Within r²SCAN+rVV10, Y2Rh3AuHg2 in #115 is found to have a formation energy from the elements of -0.56 eV/atom. Within r2SCAN, AgTaS3 in #63 is found to have an average volume per atom of 18.6 A^3/atom. As measured, AgTaS3 (Cmcm) has a volume of 18.39 Å³/atom (diffraction). CsGe in #142 was studied in HSEsol, where its average volume per atom equals 37.2 A^3/atom. When CsGe (P-43n) is measured, the volume is 39.77 Å³/atom (296 K, diffraction). Within r2SCAN, Y2CrMnC4 in #31 is found to have a maximum local moment m_max of 2.20 Bohr magnetons, a μ_0M of 0.00 T, a spin polarization ratio at the Fermi energy (absolute value) of 0.00 % and a lowest energy among non-FM spin configurations, referenced to FM of -12 meV per magnetic atom.